{"compound": "cubic TaRhCoZn", "space_group": "No. 216", "method": "WC", "remark": "without LO-TO splitting", "highest-frequency Γ mode without LO–TO splitting [1/cm]": 212}
{"compound": "hcp lutetium", "system": "under uniaxial strain of +1.5% in the [11-20] direction, other dimensions fixed", "method": "PBEsol", "remark": "without LO-TO splitting", "highest-frequency Γ mode without LO–TO splitting [1/cm]": 126}
{"compound": "rhombohedral PbReF6", "space_group": "No. 166", "method": "SevenNet-0 (machine-learned potential)", "remark": "without LO-TO splitting", "highest-frequency Γ mode without LO–TO splitting [1/cm]": 588}
{"compound": "TiSeS4", "space_group": "P2/m", "method": "PET-OMAD-S+D3(BJ) (machine-learned potential)", "remark": "doubtful: it relaxed to a cell whose proportions differ from the given one's by over 8%; without LO-TO splitting", "highest-frequency Γ mode without LO–TO splitting [1/cm]": 368}
{"compound": "monoclinic cesium uranyl tetrachloride", "space_group": "No. 12", "method": "r2SCAN", "remark": "without LO-TO splitting", "highest-frequency Γ mode without LO–TO splitting [1/cm]": 910, "expt.": "highest zone-centre phonon = 922 cm⁻¹ (infrared spectroscopy)"}
{"compound": "tetragonal Cs2PbF2I4", "space_group": "No. 139", "method": "PET-MAD-S 1.6 (machine-learned potential)", "remark": "without LO-TO splitting", "highest-frequency Γ mode without LO–TO splitting [1/cm]": 407}
{"compound": "tetragonal ordered PtIn0.75Al0.25", "space_group": "No. 139", "method": "r2SCAN", "remark": "without LO-TO splitting", "highest-frequency Γ mode without LO–TO splitting [1/cm]": 233}
{"compound": "orthorhombic LaZrNO2", "space_group": "No. 74", "method": "MACE-MPA-0+D3(BJ) (machine-learned potential)", "remark": "without LO-TO splitting", "highest-frequency Γ mode without LO–TO splitting [1/cm]": 753}
{"compound": "orthorhombic Ti2Mo5Co", "space_group": "No. 47", "method": "PET-OMat-S (machine-learned potential)", "remark": "without LO-TO splitting", "highest-frequency Γ mode without LO–TO splitting [1/cm]": 295}
{"compound": "tetragonal Rb2MgCl2Br2", "space_group": "No. 139", "method": "PBEsol", "remark": "without LO-TO splitting", "highest-frequency Γ mode without LO–TO splitting [1/cm]": 266}
{"compound": "tetragonal K2LaNb5O15", "space_group": "No. 127", "system": "biaxially strained by -2.4% in the (001) plane", "method": "PBEsol", "remark": "without LO-TO splitting", "highest-frequency Γ mode without LO–TO splitting [1/cm]": 956}
{"compound": "CrPt4CoP", "space_group": "P4/mmm", "method": "PET-OMat-S (machine-learned potential)", "remark": "without LO-TO splitting", "highest-frequency Γ mode without LO–TO splitting [1/cm]": 339}
{"compound": "W4S6TeSe", "space_group": "P1", "method": "PET-OMat-S+D3(BJ) (machine-learned potential)", "remark": "without LO-TO splitting", "highest-frequency Γ mode without LO–TO splitting [1/cm]": 418}
{"compound": "In2AlP2As", "space_group": "I4/mmm", "method": "BEEF-vdW", "remark": "without LO-TO splitting", "highest-frequency Γ mode without LO–TO splitting [1/cm]": 221}
{"compound": "cubic Cu6PbWTe8", "space_group": "No. 216", "method": "PET-OMAD-S (machine-learned potential)", "remark": "without LO-TO splitting", "highest-frequency Γ mode without LO–TO splitting [1/cm]": 228}
{"compound": "orthorhombic Ni6Cu2Zn", "space_group": "No. 69", "method": "PBEsol", "remark": "without LO-TO splitting", "highest-frequency Γ mode without LO–TO splitting [1/cm]": 271}
{"compound": "rhombohedral ordered Sb0.5P3.5Al3", "space_group": "No. 160", "method": "MACE-MPA-0 (machine-learned potential)", "remark": "without LO-TO splitting", "highest-frequency Γ mode without LO–TO splitting [1/cm]": 439}
{"compound": "tetragonal TiAl8", "space_group": "No. 139", "method": "PBEsol", "remark": "without LO-TO splitting", "highest-frequency Γ mode without LO–TO splitting [1/cm]": 295}
{"compound": "rhombohedral Rb3SbSeTe3", "space_group": "No. 160", "method": "PBEsol", "remark": "without LO-TO splitting", "highest-frequency Γ mode without LO–TO splitting [1/cm]": 232}
{"compound": "BaTiSe3", "space_group": "P3m1", "system": "+1.5% shear strain between [0001] and [11-20]", "method": "PBEsol", "remark": "without LO-TO splitting", "highest-frequency Γ mode without LO–TO splitting [1/cm]": 295}
{"compound": "β-tetrathiafulvalene (C6H4S4)", "system": "at p = 0.5 GPa", "method": "rVV10", "remark": "without LO-TO splitting", "highest-frequency Γ mode without LO–TO splitting [1/cm]": 3145}
{"compound": "triclinic C14H14N4O6", "space_group": "No. 2", "system": "+3% [100] uniaxial strain", "method": "rVV10", "remark": "without LO-TO splitting", "highest-frequency Γ mode without LO–TO splitting [1/cm]": 3320}
{"compound": "rhombohedral TaHf2C2", "space_group": "No. 166", "method": "MACE-MPA-0 (machine-learned potential)", "remark": "without LO-TO splitting", "highest-frequency Γ mode without LO–TO splitting [1/cm]": 608}
{"compound": "orthorhombic CaAu5Pb2", "space_group": "No. 71", "method": "PBEsol", "remark": "without LO-TO splitting", "highest-frequency Γ mode without LO–TO splitting [1/cm]": 177}
{"compound": "trigonal NbNi2Cu3Al2", "space_group": "No. 156", "method": "SevenNet-0 (machine-learned potential)", "remark": "without LO-TO splitting", "highest-frequency Γ mode without LO–TO splitting [1/cm]": 370}
{"compound": "orthorhombic Fe3PtPd2Ni2", "space_group": "No. 38", "method": "PET-OMat-S (machine-learned potential)", "remark": "without LO-TO splitting", "highest-frequency Γ mode without LO–TO splitting [1/cm]": 263}
{"compound": "tetragonal MgHg4STe4", "space_group": "No. 119", "method": "PBEsol", "remark": "without LO-TO splitting", "highest-frequency Γ mode without LO–TO splitting [1/cm]": 268}
{"compound": "orthorhombic LuWO4", "space_group": "No. 65", "method": "PBEsol", "remark": "without LO-TO splitting", "highest-frequency Γ mode without LO–TO splitting [1/cm]": 790}
{"compound": "tetragonal Ag5Sn2", "space_group": "No. 123", "method": "PBEsol", "remark": "without LO-TO splitting", "highest-frequency Γ mode without LO–TO splitting [1/cm]": 160}
{"compound": "Mn3Co4Ge", "space_group": "P4/mmm", "method": "SevenNet-l3i5 (machine-learned potential)", "remark": "doubtful: it relaxed to a cell whose proportions differ from the given one's by over 8%; without LO-TO splitting", "highest-frequency Γ mode without LO–TO splitting [1/cm]": 269}
{"compound": "monoclinic Ca2Ag2ZrSe4S", "space_group": "No. 8", "method": "SevenNet-0 (machine-learned potential)", "remark": "without LO-TO splitting", "highest-frequency Γ mode without LO–TO splitting [1/cm]": 264}
{"compound": "tetragonal Au8Li", "space_group": "No. 139", "method": "PBEsol", "remark": "without LO-TO splitting", "highest-frequency Γ mode without LO–TO splitting [1/cm]": 313}